At the DFT (LDA) level, fcc Pt shows a volume of 14.7 Å³ per atom. In experiments on it, the volume is 15.09 Å³/atom (diffraction).
According to DFT-PBEsol, CrMnPt4Al2 [P4/mmm] (remark: not the ground state) has a density of 13.78 g/cm³, a mean distance to the nearest neighbour of 2.677 Å, a lattice constant a of 3.975 Å, a lattice constant c of 7.179 Å and a mean distance from the Pt site to its 8 nearest neighbours of 2.678 Å.